Simulation summary

- rock-salt ScN (space group Fm-3m), +1.5% uniaxial strain along [111]: HSE06 a 4.504 Å, mass per unit volume 4.286 g cm⁻³, average nearest-neighbour interatomic distance 2.252 Å, minimum distance from N to its nearest neighbors 2.252 Å, longest N–X distance (X = first-shell neighbor) 2.252 Å, mean lateral strain ε_lat -0.229 % [observed: unstrained ScN (B1, Fm-3m): density = 4.21 g/cm³; unstrained ScN (face-centred cubic, Fm-3m): a = 4.496 Å]
- Rh2Cu3 (space group No. 166), +1.5% (0001) biaxial strain: PET-MAD-S 1.6 (machine-learned potential) strain energy per atom 5.301 meV/atom, average in-plane stress (σ_xx + σ_yy)/2 (tensile > 0) 4.415 GPa
- Ag2In2SeTe3 (space group C2): HSEsol CBM effective mass 0.08 m0
- ZrSnS2Se2 (space group No. 6): rVV10 softest optical mode frequency at q = 0 (negative if unstable) 51.50 cm⁻¹
- V5Pt (space group No. 65): LDA volume 13 A^3/atom
- K2LiAlH6 (space group Fm-3m), +1.6% biaxial strain in the (001) plane, other dimensions held: r²SCAN low-frequency dielectric constant 10
- MgCd4Se5 (space group No. 160): HSE06 formation energy per atom -0.9 eV/atom
- tungsten, +1% [111] uniaxial strain: PET-OMat-S (machine-learned potential) volume 16 A^3/atom [observed: unstrained W (Im-3m): volume = 15.85 Å³/atom (diffraction)]
- EuLiSF (space group No. 129): SevenNet-l3i5 (machine-learned potential) softest optical mode frequency at q = 0 (negative if unstable) 71.51 cm⁻¹
- ilmenite-type lithium niobate (space group No. 148): HSE06 volume 11 A^3/atom [observed: volume = 11.26 Å³/atom (diffraction)]
- Ag2GaBSe2S2 (space group C2): LDA CBM effective mass 0.14 m0
- La3AsS2 (space group No. 71): HSE06 volume 27 A^3/atom
- lithium zinc phosphate (space group No. 82), -1% [100] uniaxial strain: PBEsol low-frequency dielectric constant 6
- Ga3AlP4 (space group No. 160), under uniaxial strain of -2.4% in the [0001] direction, other dimensions fixed: PBEsol average nearest-neighbour interatomic distance 2.326 Å, minimum distance from Al to its nearest neighbors 2.330 Å, longest Al–X distance (X = first-shell neighbor) 2.343 Å
- HfCu2 (space group P6/mmm), +2.25% biaxial strain in the (0001) plane: r²SCAN lattice strain perpendicular to the (0001) planes -2.645 %
- TiHfSi2 (space group No. 26): r²SCAN volume 16 A^3/atom